Calculated properties

formula & space group & functional & average volume per atom [Å3/atom] & experimental value \\
\hline
Cr2InSi & #129 & r2SCAN & 16.6 & - \\
IrAsO5 & P21212 & r²SCAN+rVV10 & 10.2 & - \\
TaMnSi2 & #65 & r2SCAN & 13.3 & - \\
K9SrMo5TcO24 & #1 & HSE06 & 20.4 & - \\
AlBSF4 & #4 & r²SCAN+rVV10 & 13.7 & - \\
Ba8Mo8O23 & P4/mmm & r2SCAN & 13.7 & - \\
MnCoNi3Be2Si & #129 & r2SCAN & 10.0 & - \\
CuCoO2 & #199 & r²SCAN+U & 16.3 & CuCoO2 (R-3m): volume 10.05 Å³/atom (diffraction) \\
PtScO4 & #109 & r2SCAN & 11.5 & - \\
SrScRhS4 & P-1 & r2SCAN & 22.6 & - \\
TiO(CO3) & #43 & r²SCAN+rVV10 & 11.3 & - \\
Al2WN4 & #7 & r2SCAN & 13.0 & - \\